Calculated properties

At the DFT-r2SCAN level, Mo$_3$Nb$_5$ in P4/mmm (under an applied pressure of 15 GPa) (remark: doubtful: the k-mesh, or the interpolation on it, may be too coarse) shows a DOS near E$_F$ (about ±0.2 eV) of 0.701 states/eV per atom.

At the DD-PBE0 level, GaIn3AlN5 in Imm2 shows a calculated E$_g$ of 1.3 eV.

At the optB88-vdW level, dimanganese boride in I4/mcm (under an applied pressure of 2 GPa) shows a calculated E$_g$ of 0.0 eV. In experiments on Mn2B (phase not stated) at ambient pressure, the band gap is 0 eV (a metal, no gap).

According to HSEsol, ZrCaSiGeO$_7$ in P1 (-2.4% (001) biaxial strain, out-of-plane dimension fixed) has a calculated smallest direct gap of 6.564 eV.

According to optB88-vdW, fct FePt (remark: not the ground state) has a DOS near E$_F$ (about ±0.4 eV) of 1.256 states/eV per atom and a highest spin magnetic moment among all atomic sites of 2.879 μB. In experiments on it, the ordered moment is 2.8 μB (for Fe, by neutron diffraction, on a bulk sample).

According to DFT-PBEsol, α-tellurium(IV) oxide (+3% (001) biaxial strain, out-of-plane dimension fixed) has a directionally averaged hole effective mass (harmonic mean) of 2.926 m0, a median of the energy distribution of optical transitions of 5.451 eV, an energy difference ΔE with respect to the unstrained lattice of 6.286 meV/atom and an average in-plane stress (σ$_{xx}$ + σ$_{yy}$)/2 (tensile > 0) of 2.440 GPa.

At the DFT-r2SCAN level, Mo$_3$Re$_2$V$_2$ in C2/m shows an average Re-site bond length (8 nearest neighbors) of 2.676 Å.

At the mBJ level, GaY$_3$O$_6$ in Cmc2$_1$ (under an applied pressure of 10 GPa) shows a median of the energy distribution of optical transitions of 10.72 eV.

At the DFT-r2SCAN level, CTe2 in Cmce (at 0.5 GPa) shows a calculated smallest direct gap of 0.826 eV.

At the DFT-PBEsol level, AgRaSCl in P4/nmm shows a conduction-band effective mass of 0.23 m0.

At the mBEEF level, GaRhPu in P-62m (remark: not the ground state) shows a calculated E$_g$ of 0.0 eV.

According to DFT-HSE06, SrPtAu4 in P-6m2 (on the lattice of SrPtCu4) has a calculated E$_g$ of 0.0 eV.

At the rSCAN level, Ge$_7$Si in Cm (uniaxial [100] strain of +2.25%) shows a mean atomic volume of 23 A^3/atom.

According to LAK, Pb3Ge5Se2Te6 in Cm (remark: doubtful) has a directionally averaged hole effective mass (harmonic mean) of 0.288 m0.

At the HSE12s level, AgLi2AcBi2 in P-3m1 shows a calculated smallest direct gap of 0.871 eV.

According to EAM (force field), CuAgCo$_2$ in P4mm has a mean atomic volume of 13 A^3/atom.

At the PBEsol+U+SOC level, GdF3 in P63/mmc shows a highest spin magnetic moment among all atomic sites of 6.806 μB and a largest magnitude of the atomic orbital moment μ$_L$ of 0.008 μB.

According to DFT-r2SCAN, Ti4Al2CN in P-31m (at 15 GPa) has a volume change of -7.796 %.

According to DFT (LDA), TiSc$_2$MgO in P4/mmm has a DOS near E$_F$ (about ±0.2 eV) of 0.755 states/eV per atom.

According to DFT-HSE06, Ni$_2$WTaHf$_2$Si$_6$ in Cm has a calculated E$_g$ of 0.0 eV.

According to DFT-r2SCAN, cubic niobium stannide (-3% (110) biaxial strain, out-of-plane dimension fixed) has a calculated E$_g$ of 0.0 eV. In the lab, unstrained Nb3Sn (A15, Pm-3n) shows a band gap of 0 eV (a metal, no gap).

At the DFT-PBEsol level, B$_8$P$_6$SbAs in Amm2 (uniaxial [001] strain of -3.6%) shows a conduction-band effective mass of 0.29 m0.

At the DFT-HSE06 level, WRb$_2$ClI$_2$Br$_3$ in Fmm2 (uniaxial [100] strain of +0.5%) (remark: doubtful) shows a calculated E$_g$ of 0.3 eV.

At the DFT-r2SCAN level, Al$_3$PdSr in I4mm shows a ΔH$_f$ of -0.6 eV per atom.

According to SevenNet-l3i5+D3(BJ) (machine-learned potential), Sc2SSe2 in R3m has a lowest zone-centre optic mode frequency (negative when imaginary) of 69.01 cm-1.

According to MACE-MPA-0+D3(BJ) (machine-learned potential), Ag2HgGeS2Se2 in Fmm2 has a lowest zone-centre optic mode frequency (negative when imaginary) of 14.52 cm-1.

At the vdW-DF2 level, FeRuCaP$_2$ in I-4m2 shows a DOS near E$_F$ (about ±0.2 eV) of 0.466 states/eV per atom.

At the DFT-r2SCAN level, Ni$_4$Te$_3$SO$_4$ in I4mm (ferromagnetic) (remark: doubtful: it includes the strain energy of another functional's geometry) shows a ΔH$_f$ of -0.5 eV per atom.

According to HSE06+D3, PNO$_2$F$_6$ in C2/m (under an applied pressure of 1 GPa) has a calculated E$_g$ of 5.8 eV.

At the AM05 level, Al$_2$Ga$_2$NP$_3$ in P3m1 (remark: doubtful: the gap is so narrow that the bands may be crossed or inverted) shows a calculated smallest direct gap of 0.123 eV.

At the OFR2 level, PtNi$_2$Co$_2$Fe in Amm2 (Amm2 site ordering, fraction of unlike pairs = 50%) shows a net magnetization of 1.3 μB per atom.

According to DFT-HSE06, BaSc2Te4O12 in P-1 (-3.6% uniaxial strain along [100]) has an E$_{onset}$ (α = 10 μm⁻¹) of 5.154 eV, a spectral reflectance at 589 nm of 10.28 %, a RI at 589 nm of 1.944, an imaginary refractive index (589 nm) of 0.000, a RI at 193 nm of 2.422 and an imaginary refractive index (193 nm) of 0.861.